Calculations on the (100) surface plane of monoclinic Ba$_{2}$Sr$_{3}$Ca$_{4}$ in No. 12 (8.3 Å slab) with vdW-DF3-opt1 yield a density of states within about 0.2 eV of the Fermi level of 1.486 states/eV per atom.
Calculations on a (001) surface slab of Y$_{2}$Sb (~8 Å thick, outermost Y replaced by Er) with PBEsol yield a density of states within about 0.2 eV of the Fermi level of 3.281 states/eV per atom, a spin polarisation near the Fermi level of -88.22 % and a largest spin moment on one atom of 2.355 μB.
With PBEsol, we obtain for the (010) surface of CrRu5 in Cm (8.0 Å film) a density of states within about 0.2 eV of the Fermi level of 1.219 states/eV per atom.
With HSE06, we obtain for the (110) surface plane of cubic MgScAu$_{2}$ in No. 225 (7.0 Å slab) a density of states within about 0.2 eV of the Fermi level of 0.388 states/eV per atom.
Calculations on the (001) surface of ZrTa4C5 in I4/mmm (11.2 Å film) with optPBE-vdW yield a density of states within about 0.2 eV of the Fermi level of 0.529 states/eV per atom.
With PBEsol, we obtain for the (110) surface of Mg5Rh4Pt in P4/mmm (4.4 Å film) a density of states within about 0.2 eV of the Fermi level of 1.347 states/eV per atom.
Calculations on the (100) surface of SrMgAu5 in I-4m2 (14.3 Å film) with r2SCAN yield a density of states within about 0.2 eV of the Fermi level of 0.279 states/eV per atom.
Calculations on hexagonal Zr$_{3}$MnAl$_{3}$Si$_{2}$ in No. 189 with r2SCAN+rVV10 yield a density of states within about 0.2 eV of the Fermi level of 0.420 states/eV per atom.
With LDA, we obtain for the (10$\bar{1}$1) surface plane of rhombohedral LaY$_{4}$Al$_{2}$ in No. 166 (13.5 Å slab) a density of states within about 0.2 eV of the Fermi level of 1.458 states/eV per atom.
Calculations on the (010) surface plane of monoclinic Ti$_{3}$V$_{2}$C$_{5}$ in No. 12 (8.4 Å slab) with r2SCAN+rVV10 yield a density of states within about 0.2 eV of the Fermi level of 0.256 states/eV per atom.
With r2SCAN+SOC, we obtain for the (10-11) surface of La4InGa2 in R-3m (4.5 Å film) a density of states within about 0.2 eV of the Fermi level of 1.147 states/eV per atom.
With LDA, we obtain for a two-dimensional structure of monoclinic WReS$_{4}$ in No. 8 (1L) a density of states within about 0.2 eV of the Fermi level of 0.540 states/eV per atom.
Calculations on the (110) surface of NbRh2Al3 in P4/mmm (10.4 Å film) with MS-PBEl yield a density of states within about 0.2 eV of the Fermi level of 0.574 states/eV per atom.
Calculations on monoclinic Hf$_{5}$Zr$_{2}$N$_{2}$ in No. 12 with HSE06 yield a density of states within about 0.2 eV of the Fermi level of 0.636 states/eV per atom.
Calculations on the (11$\bar{2}$0) surface plane of rhombohedral Zr$_{6}$Ti$_{12}$O in No. 166 (9.0 Å slab) with HSE06 yield a density of states within about 0.2 eV of the Fermi level of 0.596 states/eV per atom.
With LDA, we obtain for monoclinic MnAu$_{2}$Ag$_{6}$ in No. 12 a density of states within about 0.2 eV of the Fermi level of 0.361 states/eV per atom and a largest spin moment on one atom of 3.882 μB.
With mBEEF, we obtain for the (110) surface plane of cubic MgYAuCu in No. 216 (9.5 Å slab) a density of states within about 0.2 eV of the Fermi level of 0.723 states/eV per atom.
With PBEsol, we obtain for the (10$\bar{1}$0) surface plane of trigonal Ba$_{2}$Rh in No. 164 (15.4 Å slab) a density of states within about 0.2 eV of the Fermi level of 0.746 states/eV per atom.
With r2SCAN, we obtain for the (001) surface plane of rock-salt ThC (7.9 Å slab) a density of states within about 0.2 eV of the Fermi level of 0.368 states/eV per atom.
Calculations on trigonal TiNbMo in No. 156 with r2SCAN yield a density of states within about 0.2 eV of the Fermi level of 1.106 states/eV per atom and a mean Fermi velocity of 3.398 10⁵ m/s.
With r2SCAN, we obtain for orthorhombic La$_{3}$AuAg$_{3}$ in No. 44 a density of states within about 0.2 eV of the Fermi level of 0.859 states/eV per atom.
Calculations on the (11-20) surface of BaRh2In in R-3m (11.5 Å film) with PBEsol yield a density of states within about 0.2 eV of the Fermi level of 0.664 states/eV per atom.
Calculations on tetragonal PrMnSi in No. 129 with v2-sregTM yield a density of states within about 0.2 eV of the Fermi level of 1.087 states/eV per atom, a spin polarisation near the Fermi level of 40.00 % and a largest spin moment on one atom of 2.033 μB. In experiments on PrMnSi (Pmmn), the ordered moment is 2.86 μB (for Mn, 2 K, neutron powder diffraction).
With LDA, we obtain for the (10$\bar{1}$0) surface plane of hexagonal Sc$_{8}$Te in No. 189 (7.2 Å slab) a density of states within about 0.2 eV of the Fermi level of 1.688 states/eV per atom.